First-principles data

1. tetragonal AgSr₂LiO₄ (space group P4/mmm): DFT (LDA) mean atomic volume 13 Å³/atom
2. cubic GaPtIrFe (space group F4̄3m): DFT-PBEsol mean atomic volume 14 Å³/atom
3. Hg3Zn5S6Se2 (space group P3m1), +0.8% biaxial strain in the (0001) plane: Stillinger-Weber (force field) mean atomic volume 23 Å³/atom
4. monoclinic ordered MoReS₂.₅Te₀.₅Se (space group Pm), +1% uniaxial strain along [100]: r2SCAN+D3(BJ) mean atomic volume 19 Å³/atom
5. rhombohedral PbBaCl (space group R3̄m): rev-vdW-DF2 mean atomic volume 35 Å³/atom
6. TaTi2 (space group Fd-3m): MACE-MPA-0 (machine-learned potential) mean atomic volume 17 Å³/atom
7. orthorhombic CrGeO₃ (space group Pmma), no spin: DFT (LDA) mean atomic volume 10 Å³/atom
8. AgCuZnSiS4 (space group I-4): hybrid DFT (HSE06) mean atomic volume 20 Å³/atom
9. PtPd2NiGe4 (space group Pm), +3% uniaxial strain along [001]: SOGGA mean atomic volume 15 Å³/atom
10. rhombohedral CdCa₃O₄ (space group R3̄m): SevenNet-0 (machine-learned potential) mean atomic volume 14 Å³/atom
11. monoclinic Si₂Te₅ (space group C2/m): PET-MAD-S 1.6 (machine-learned potential) mean atomic volume 32 Å³/atom
12. tetragonal Ir₅TaV₄ (space group P4/mmm): MACE-MPA-0 (machine-learned potential) mean atomic volume 14 Å³/atom
13. monoclinic ordered In₀.₂₅Ga₀.₅Al₀.₂₅As (space group Pm), +0.75% uniaxial strain along [100]: DFT (r2SCAN) mean atomic volume 24 Å³/atom
14. delafossite silver aluminate (space group R3̄m): SCAN mean atomic volume 11 Å³/atom; vs experiment: AgAlO2 (P63/mmc): volume 11.09 Å³/atom (diffraction)
15. tetragonal Ga₃ZnNi₄La₂ (space group P4̄m2), -2.4% uniaxial strain along [110]: MACE-MPA-0 (machine-learned potential) mean atomic volume 18 Å³/atom
16. TiPdSi (space group P4/nmm): DFT-PBEsol mean atomic volume 15 Å³/atom
17. NaInAs (space group C2/m), -1% biaxial strain in the (001) plane: PET-MAD-S 1.6 (machine-learned potential) mean atomic volume 25 Å³/atom
18. khatyrkite (CuAl₂), +2.4% biaxial strain in the (100) plane: DFT-PBEsol mean atomic volume 15 Å³/atom; vs experiment: unstrained CuAl2 (I4/mcm): volume 14.96 Å³/atom (diffraction)
19. tetragonal Au₂CaSe₄ (space group I4₁/a), at 1 GPa: DFT-PBEsol mean atomic volume 23 Å³/atom
20. MgCd2ZnTe4 (space group P-42m): PET-MAD-S 1.6 (machine-learned potential) mean atomic volume 33 Å³/atom
21. rhombohedral Cr₂MnGeS₆ (space group R3), R3 order with 25% unlike pairs: DFT (r2SCAN) mean atomic volume 18 Å³/atom
22. orthorhombic Pb₂GeTe₃ (space group Immm): PET-MAD-S 1.6 (machine-learned potential) mean atomic volume 32 Å³/atom
23. rhombohedral ZrIn₃Y₃Te₈ (space group R3̄m): PET-OMAD-S (machine-learned potential) mean atomic volume 33 Å³/atom
24. tetragonal V₅Se₄ (space group I4/m), +0.75% biaxial strain in the (001) plane: DFT-PBEsol mean atomic volume 16 Å³/atom
25. monoclinic FeV₁₀ (space group C2/m): DFT-PBEsol mean atomic volume 13 Å³/atom
26. chalcopyrite silver aluminum sulfide, +1% biaxial strain in the (100) plane: BEEF-vdW mean atomic volume 22 Å³/atom; vs experiment: unstrained AgAlS2 (I-42d): volume 20.80 Å³/atom (diffraction)
27. tetragonal ordered In₄.₅Ga₀.₅Pb (space group P4/mmm), +0.5% biaxial strain in the (010) plane: DFT (r2SCAN) mean atomic volume 27 Å³/atom
28. Ir5Ru7 (space group P3m1): SevenNet-0 (machine-learned potential) mean atomic volume 14 Å³/atom
29. monoclinic Rb₂TeBr₂Cl₂I₂ (space group C2/m), -3% uniaxial strain along [010]: hybrid DFT (HSE06) mean atomic volume 39 Å³/atom
30. B2 AlPd, -0.8% biaxial strain in the (001) plane: MS-PBEl (remark: doubtful: the k-mesh, or the interpolation on it, may be too coarse) mean atomic volume 14 Å³/atom
31. rhombohedral Sc₂CF₂ (space group R3̄m): r2SCAN+D3(BJ) mean atomic volume 13 Å³/atom
32. tetragonal Cu₅Ir (space group P4/mmm): r2SCAN+SOC mean atomic volume 12 Å³/atom